Calculations on CuPt-ordered Ga₀.₅Al₀.₅As with HSE yield a theoretical smallest direct gap of 1.72 eV.
Calculations on tetragonal IrGa₂O₆ (P4₂/mnm, No. 136) (double counting: following, bands: pbesol, kelvin: 600) with PBEsol+DMFT at 600 K yield a percentage of magnetic-ion-derived states at the poorer edge of the DMFT gap Eg, reported as 0 if Eg is zero or set by a wide band of 0.00 %.
Calculations on PbSnTe2 (P4/mmm) with r2SCAN+rVV10 yield a magnetic moment per atom of 0.0 Bohr magnetons per atom.
With r²SCAN, we obtain for Th2Zn17-type Fe₁₇Y₂ a magnetic moment per atom of 2.3 Bohr magnetons per atom. In the lab, it shows a saturation moment per atom of 1.768 μB (powder, 4.2 K, vibrating sample magnetometer).